First-principles data

MACE-MPA-0 (machine-learned potential) predicts that TaFe4Zn in F-43m has a shear modulus (Hill average) of 81.90 GPa, a Young's modulus (Hill average) of 214.1 GPa, an elastic constant C11 of 277.3 GPa, an elastic constant C12 of 138.5 GPa, an elastic constant C44 of 91.46 GPa and a Poisson's ratio (Hill average) of 0.307.

r2SCAN+rVV10 predicts that a sheet of PbSnSe2 (double layer, interlayer rotation 180°, Pb at the Se top site) has a density of states within about 0.2 eV of the Fermi level of 0.252 states/eV per atom and a binding energy of the two layers of 0.287 J/m².

hybrid DFT (HSE06) gives trigonal CaBeSbH in P3m1, No. 156 a calculated band gap of 1.86 eV.

DFT (r2SCAN) gives cubic Hf6PtPd in Pm-3, No. 200 a volume of 19.6 Å³ per atom.

PET-OMat-S (machine-learned potential) gives monoclinic ordered CaPdAlSi0.5Ge0.5 in Pm, No. 6 (superlattice with a 1 + 1 repeat) a bulk modulus of 65 GPa.

WC predicts that trigonal ordered Hg0.75Zn0.25Se0.25S0.25Te0.5 in P3m1, No. 156 (superlattice with a 1 + 1 repeat) has an elastic constant C44 of 12.28 GPa, a highest zone-centre vibration of the computed cell of 259.7 cm⁻¹, a Poisson's ratio (Hill average) of 0.363, a longitudinal speed of sound in a polycrystal of 3.065 km/s, a transverse speed of sound in a polycrystal of 1.420 km/s and an elastic Debye temperature of 154.7 K.

MS0 gives monoclinic Ir3NiAu in P2/m, No. 10 (superlattice with a 1 + 1 repeat) a net magnetic moment of 0.26 μB per atom.

DFT (PBEsol) predicts that orthorhombic Sr2Pd2Ga in Fdd2, No. 43 has a density of states within about 0.4 eV of the Fermi level of 0.486 states/eV per atom.

MACE-MPA-0 (machine-learned potential) gives monoclinic ordered Ba0.5Sr0.5MgO4 in C2, No. 5 (superlattice with a 1 + 1 repeat) a shear modulus (Hill average) of 31.38 GPa, a Young's modulus (Hill average) of 83.80 GPa, a Poisson's ratio (Hill average) of 0.335, a longitudinal speed of sound in a polycrystal of 5.530 km/s, a transverse speed of sound in a polycrystal of 2.754 km/s and an elastic Debye temperature of 387.1 K.

RPA@r2SCAN gives tetragonal Hf2AuAl in I4/mmm, No. 139 a formation energy of -0.37 eV per atom.

DFT (r2SCAN) gives La2ZnCdSi2 in Imm2 (1 + 1 superlattice) a density of 5.951 g/cm³, a mean distance to the nearest neighbour of 2.736 Å, a lattice constant a of 4.287 Å, a lattice constant b of 4.414 Å, a lattice constant c of 15.09 Å and a mean distance from Zn to its 3 nearest neighbours of 2.438 Å.

MACE-MPA-0 (machine-learned potential) predicts that orthorhombic CoPt2NiAl4 in Pmmm, No. 47 (remark: doubtful: it relaxed to a cell whose proportions differ from the given one's by over 8%) has a volume of 13.2 Å³ per atom.

PET-OMat-S (machine-learned potential) gives tetragonal ZrNiAuSi2 in I-4m2, No. 119 a formation energy of -0.55 eV per atom.

r2SCAN-L predicts that TiPtNiCd in I-4m2 has a density of states within about 0.4 eV of the Fermi level of 0.724 states/eV per atom.

MACE-MPA-0 (machine-learned potential) gives Pt2SnGeO2 in Pc (1 + 1 superlattice) a volume of 15.8 Å³ per atom.

DFT (r2SCAN) predicts that cubic Sr2Rh in Fm-3m, No. 225 has a formation energy of -0.12 eV per atom.

hybrid DFT (HSE06) predicts that orthorhombic SbNbO4 in Cmc21, No. 36 has a formation energy of -2.17 eV per atom.

hybrid DFT (HSE06) predicts that monoclinic Mo2SiP in P21/c, No. 14 (superlattice with a 2 + 2 repeat) (remark: doubtful: the average over energy may be far from the value at the Fermi level itself, and can even change the other way) has a density of states within about 0.4 eV of the Fermi level of 0.402 states/eV per atom.

WC predicts that orthorhombic ordered LaCoSi1.5Ge1.5 in Pmm2, No. 25 (superlattice with a 1 + 1 repeat) has a calculated band gap of 0.00 eV.

DFT (r2SCAN) gives Ta3FeNi in Cmmm (1 + 1 superlattice) a density of states within about 0.4 eV of the Fermi level of 0.853 states/eV per atom, a spin polarisation near the Fermi level of -18.96 % and a largest spin moment on one atom of 2.335 μB.

MACE-MPA-0 (machine-learned potential) gives tetragonal NbMo3 in P4/mmm, No. 123 a volume of 16.3 Å³ per atom.

hybrid DFT (HSE06) predicts that rhombohedral BiInAsP in R3m, No. 160 (superlattice with a 1 + 1 repeat) (remark: doubtful: it includes the strain energy of another functional's geometry) has a formation energy of 0.10 eV per atom.

r2SCAN+D3(BJ) predicts that trigonal PdTeSe in P3m1, No. 156 (superlattice with a 3 + 3 repeat) has a density of 7.892 g/cm³, a mean distance to the nearest neighbour of 2.616 Å, a lattice constant a of 3.909 Å, a lattice constant c of 14.93 Å, a mean distance from Te to its 3 nearest neighbours of 2.667 Å and a mean distance from Se to its 3 nearest neighbours of 2.572 Å.

v2-sregTM gives Mg4RhNi2Ag in R-3m a density of states within about 0.4 eV of the Fermi level of 0.451 states/eV per atom.

DFT-LDA gives tetragonal ordered MnAl0.5In0.5 in P4/mmm, No. 123 (remark: doubtful: it includes the strain energy of another functional's geometry) a formation energy of 0.06 eV per atom.

PBEsol+DMFT gives Cr4AsP in P4/mmm (1 + 1 superlattice) (remark: not the ground state) a largest lasting moment of a d shell in the paramagnet of 2.021 μB and a largest instantaneous moment of a d shell of 2.734 μB.

DFT (r2SCAN) gives orthorhombic IrSiP in Pmn21, No. 31 a bulk modulus of 203 GPa.

DFT (PBEsol) gives orthorhombic SrCo2Ga in Pmmn, No. 59 a spin polarisation near the Fermi level of -42.48 % and a largest spin moment on one atom of 1.231 μB.

PET-OMat-S (machine-learned potential) predicts that trigonal ordered Hf0.5Zr0.5NiAuAl in P3m1, No. 156 (superlattice with a 1 + 1 repeat) has a formation energy of -0.60 eV per atom.

hybrid DFT (HSE06) predicts that orthorhombic YTaIr2Sb2 in Pmn21, No. 31 has a calculated band gap of 1.50 eV.

hybrid DFT (HSE06) gives orthorhombic Cs2Tl2NiPdSe4 in Pmm2, No. 25 (superlattice with a 1 + 1 repeat) a mean distance from Ni to its 4 nearest neighbours of 2.400 Å.

In the lab, GeS2 (I-42d) shows a volume of 22.88 Å³/atom (diffraction). DFT (PBEsol) predicts that tetragonal GeS2 in I-42d, No. 122 has a volume of 23.3 Å³ per atom.